Q: What does HSE06 hybrid DFT give for Ga3AlN3P (R3m) (+1% biaxial strain in the (0001) plane)?
A: The calculated Eg (direct) is 0.987 eV.

Q: What does r2SCAN meta-GGA give for orthorhombic Cd3HgS4 (Amm2)?
A: The calculated Eg (direct) is 0.982 eV.

Task: estimate the r2SCAN+D4 result for MgBi2O6 (P-31m).
Answer: calculated Eg (direct) 0.698 eV
As measured, MgBi2O6 (trirutile, P42/mnm) has a band gap of 1.66 eV (powder, UV-Vis diffuse reflectance).

Q: What does PBEsol+D3 give for Zn5S4Se (R3m)?
A: The calculated Eg (direct) is 1.806 eV.